Computed values

## vacancy-ordered double perovskite Cs2PbCl6 in Fm-3m, no. 225
PET-MAD-S 1.6 (machine-learned potential) results
atomic volume: 32.5 Å³/atom
experimental value: volume = 31.57 Å³/atom (diffraction)

## D022 TiAl3
PBEsol results
average DOS within approximately ±0.2 eV of the Fermi level: 0.427 states/eV per atom
average Fermi velocity: 4.669 10⁵ m/s

## HfNbTe4 in P2/m
rev-vdW-DF2 results
average DOS within approximately ±0.4 eV of the Fermi level: 0.556 states/eV per atom

## Ba2PtAuAs2 in P-6m2, no. 187
PBE results
average DOS within approximately ±0.2 eV of the Fermi level: 0.352 states/eV per atom
modulus of rigidity (Hill average): 28.59 GPa
VRH Young's modulus: 73.72 GPa
elastic stiffness constant C11: 119.2 GPa
elastic stiffness constant C12: 59.00 GPa
elastic stiffness constant C13: 27.34 GPa